DFT results

Pd-Ni-Al compound PdNiAl3 (P3m1); DFT (LDA) (remark: without LO-TO splitting); highest phonon wavenumber at q = 0 (without LO–TO splitting) 378 cm^-1
yttrium monochloride (R-3m), 2D slab, 3 layers; PBE+D3(BJ); E_vac − EF 4.76 eV
tetradymite-type Sb2SeTe2, 2D slab, 3 layers; DFT (LDA); valence band maximum below the vacuum level 4.95 eV
InGaAlN3 (Cm), (010) surface, 4.9 Å film; PET-MAD-S 1.6 (machine-learned potential); surface energy σ 1.90 J m⁻²
β-gallium(III) oxide (C2/m), (100) face, 17.9 Å film; HSE06@PBE; valence band maximum below the vacuum level 8.39 eV
reidite (zirconium silicate), neutral Zr-site vacancy (V_Zr), 24-atom cell; DFT (r2SCAN); net spin magnetization integrated over the cell 4 μB
altaite (lead telluride); hybrid DFT (HSE06); calculated band-gap energy 1.26 eV; vs experimental value: band gap 0.32 eV (rock salt, 300 K, earlier experiment)
HfZrSe2Te2 (P2/m), neutral Zr-on-Hf antisite, 24-atom cell, from the pure elements; PBE+D3(BJ); ΔEf -0.09 eV
Ruddlesden–Popper O7Sr3Ti2 (I4/mmm), Y atom occupying a Sr lattice site (Y_Sr) (12-fold site), 1 in 6; LAK (remark: doubtful: it includes the strain energy of another functional's geometry); ΔE_sub 0.20 eV
Ge3N8SiZn4 (P1); DFT-PBE; average bond length from Si to its 4 closest atoms 1.778 angstrom
delta-GaSe (P63mc), sheet, 3 layers; r²SCAN+D3(BJ); calculated lowest direct bandgap 1.761 eV; vs experimental value: GaSe (P63mc): band gap 3.5 eV (film, 1 layer, 77 K, scanning tunnelling spectroscopy)
P2Te6TiV (C2), 2D slab, 1 layer; hybrid DFT (HSE06) (remark: doubtful: this k-mesh is coarse for a metal); E_vac − EF 4.51 eV
MoPt2-type Ni2V, (010) face, 5.3 Å film; DFT (r2SCAN) (remark: doubtful: it includes the strain energy of another functional's geometry); surface energy σ 3.03 J m⁻²
GaAl3O6 (R3), neutral O vacancy (site 2 of 2), 40-atom cell; PBE0@PBE; calculated largest Eg near the Fermi energy 5.676 eV; calculated E_LUMO − E_HOMO 5.676 eV; vs experimental value: GaAl3O6 (alloy, R-3c): band gap 7.88 eV (film, XPS energy-loss onset)
stishovite (SiO2) (P42/mnm), Hf substituting for Si, 1 in 8; PET-OMAD-S (machine-learned potential); ΔE_sub -0.10 eV
potassium zinc phosphide (K4ZnP2) (R-3m), (11-20) face, 13.9 Å film; DFT (r2SCAN); surface energy σ 0.35 J m⁻²
BN (F-43m), Si substituting for B, 1 in 27; r²SCAN+rVV10 (remark: doubtful); net spin magnetization integrated over the cell 0.332 μB; maximum site-projected spin moment 0.006 μB
titanium aluminum nitride (Ti3AlN4) (P3m1); DFT (r2SCAN); electronic DOS in a window of about ±0.4 eV centered on the Fermi energy 0.524 states/eV per atom
Ge2Pd3PtSi2 (Pm); SCAN; electronic DOS in a window of about ±0.4 eV centered on the Fermi energy 0.253 states/eV per atom
zinc-blende GeSi; GFN1-xTB (tight binding); Voigt–Reuss–Hill shear modulus 39.19 GPa; Young's modulus E in the Hill approximation 100.4 GPa; mixing enthalpy (reference states: Si and Ge, both in space group Fd-3m) -50.24 meV atom⁻¹; Poisson's ratio (Voigt–Reuss–Hill average) 0.281; vL (polycrystal) 5.965 km s⁻¹; transverse acoustic velocity vT in polycrystalline form 3.293 km s⁻¹
GeO4Si (C222_1), (110) face, 15.0 Å film; DFT-PBEsol (remark: doubtful); mean nearest-neighbour (NN) spacing 1.658 angstrom
niobium tungsten molybdenum sulfide (NbWMo2S8) (Cm), 2D slab, 1 layer; PBE+D3(BJ); formation energy per atom -0.94 eV per atom
PtTe2 (P-3m1), neutral Te vacancy, 27-atom cell; PBE+D3(BJ); mean outward NN displacement Δr around the defect 0.108 angstrom; maximum host-atom displacement 0.227 angstrom
AsIn3NSb (P3m1), (11-20) face, 8.3 Å film; DFT-PBE; electron affinity (EA) 4.43 eV